HfPd2Ag3 (P4/mmm) was studied in PBEsol, where its average volume per atom equals 16.4 A^3/atom.

tetragonal La2PdThO6 (P4/mmm) was studied in r2SCAN, where its average volume per atom equals 14.8 A^3/atom.

Within r2SCAN, tetragonal Sr4AgHgSnSb (P4/mmm) is found to have an average volume per atom of 31.8 A^3/atom.

Within r2SCAN+rVV10, rhombohedral Cs2Ba4Zn5Sn29 (R3) is found to have an average volume per atom of 32.2 A^3/atom.

SiP2O7 (P63/m) was studied in HSE06, where its average volume per atom equals 11.7 A^3/atom. In experiments on SiP2O7 (P21/c), the volume is 10.88 Å³/atom (diffraction).

tetragonal SnGe4Si3 (I-42m) was studied in HSE06, where its average volume per atom equals 22.9 A^3/atom.

Within r2SCAN, Pb2TiSnO6 (P4mm) is found to have an average volume per atom of 13.3 A^3/atom.

Within r2SCAN, HoTaB4 (P6/mmm) is found to have an average volume per atom of 10.2 A^3/atom.

Within r2SCAN+rVV10, CaAl2 (P6/mmm) is found to have an average volume per atom of 22.5 A^3/atom. When CaAl2 (Fd-3m) is measured, the volume is 21.49 Å³/atom (diffraction).

cubic MgGe2Br6 (Pa-3) was studied in HSE06, where its average volume per atom equals 34.9 A^3/atom.

Within r2SCAN+U, monoclinic K3Ni2SbO6 (C2/m) is found to have an average volume per atom of 12.8 A^3/atom.

Within r2SCAN+rVV10, orthorhombic HgCdZn (Ama2) is found to have an average volume per atom of 19.8 A^3/atom.

Within r2SCAN+rVV10, 2H-carborundum (P63mc) is found to have an average volume per atom of 10.3 A^3/atom. As measured, it has a volume of 10.34 Å³/atom (diffraction).

Ca2Hf3Ti3O14 (C2/c) was studied in r2SCAN, where its average volume per atom equals 11.6 A^3/atom.

CsScBr4 (P21/c) was studied in HSE06, where its average volume per atom equals 39.6 A^3/atom.

Within r2SCAN+rVV10, monoclinic Zr3TiO8 (P21) is found to have an average volume per atom of 11.2 A^3/atom.